GeO in Pbcm; rev-vdW-DF2; highest zone-centre vibration of the computed cell 516.5 cm⁻¹
Ru in Im-3m; PBE; volume 14.2 Å³/atom; vs lab value: Ru (P63/mmc): volume = 13.55 Å³/atom (diffraction)
AlB2N3 in Amm2; MACE-MPA-0 (machine-learned potential) (remark: doubtful: it includes the strain energy of another functional's geometry); energy of formation -0.99 eV/atom
Ti-Nb-Rh-Al compound TiNb3Rh6Al2 in P-3m1; PET-OMat-S (machine-learned potential); volume 15.4 Å³/atom
SnS2, sheet; rev-vdW-DF2; calculated smallest direct gap 1.736 eV
SrCaSn2O6 (strontium calcium tin oxide) in Pmma, Pmma configuration, 67% heteroatomic pairs; r2SCAN (remark: doubtful); hole mass (harmonic mean over directions) 1.897 m_e
ordered Hg0.25Zn0.75S in P3m1, under biaxial strain of -2% in the (10-10) plane; PBE0@PBE; calculated smallest direct gap 2.720 eV
Ti5Nb2NiSi8 (titanium niobium nickel silicide) in Pm; PBEsol; volume 14.5 Å³/atom
MoSeS in C2/m, under biaxial strain of -1% in the (100) plane; r²SCAN+rVV10; hole mass (harmonic mean over directions) 0.890 m_e
La2FeAlO6 in P4/mmm, at 6 GPa; MACE-MPA-0 (machine-learned potential); volume 11.3 Å³/atom
SiZr2GeO8 in Pmm2; PBEsol; density 5.492 g/cm³; mean distance to the nearest neighbour 1.911 Å; lattice constant a 3.202 Å; lattice constant b 3.558 Å; lattice constant c 10.91 Å; mean distance from the Si site to its 4 nearest neighbours 1.840 Å
TaNb3As2Sb2 in Cm; PET-OMAD-S (machine-learned potential) (remark: without LO-TO splitting); top optical phonon 274 cm-1
cubic GaSb, (001) biaxial strain, ε_∥ = +4.5%, ε_⊥ = 0; PW91 (remark: without LO-TO splitting); top optical phonon 190 cm-1; vs lab value: GaSb (F-43m): highest zone-centre phonon = 226 cm⁻¹ (by Raman scattering, on a bulk sample)
layered hexagonal AlN, (10-10) biaxial strain, ε_∥ = +1.5%, ε_⊥ = 0; rev-vdW-DF2; calculated band gap 3.33 eV; vs lab value: unstrained AlN (2H, P63mc): band gap = 6.2 eV (direct)
LaFeO3 (lanthanum iron oxide) in R3m; revTPSS; net moment 0.00 μB/atom; vs lab value: LaFeO3 (orthorhombic perovskite, Pnma): saturation moment per atom = 0.0088 μB (single crystal, in a saturating field, weak ferromagnetic moment of canted antiferromagnet)
Pt-Ni-Ru compound PtNiRu2 in C2/m; PET-OMat-S (machine-learned potential) (remark: without LO-TO splitting); top optical phonon 224 cm-1